Simulation summary

CuSe$_2$ [Pnnm], (100) slab, slab thickness = 12.4 Å by SevenNet-l3i5 (machine-learned potential) -> E$_{surf}$ 0.21 J/m2
ZrNCl [R$\bar{3}$m] by optB88-vdW -> volume per atom 17.5 Å³/atom [measured: volume 17.29 Å³/atom (diffraction)]
C14 ZrOs$_2$, (10$\bar{1}$0) slab, slab thickness = 9.0 Å by DFT-PBEsol -> density of electronic states g(E) within roughly 0.2 eV on either side of the Fermi level 1.153 states/eV per atom
hcp La [P6$_3$/mmc], (0001) slab, slab thickness = 6.0 Å by DFT-r2SCAN -> E$_{surf}$ 0.67 J/m2
SnSiO4 [P21] by DFT (LDA) -> average electron effective mass 0.58 m_0
GeS [R3m] by DFT-PBEsol -> calculated electronic band gap 0.26 eV [measured: GeS (orthorhombic, Pnma): band gap 1.65 eV (direct)]
Cs2Rb3KBr6 [Cmmm] by DFT-PBE -> average distance from K to its 8 nearest neighbors 3.664 Å
ZrPI, point defect Te$_{I}$ in a sheet, dopant: Te, 11.1% by DFT-PBEsol (remark: doubtful) -> vacuum work function 6.23 eV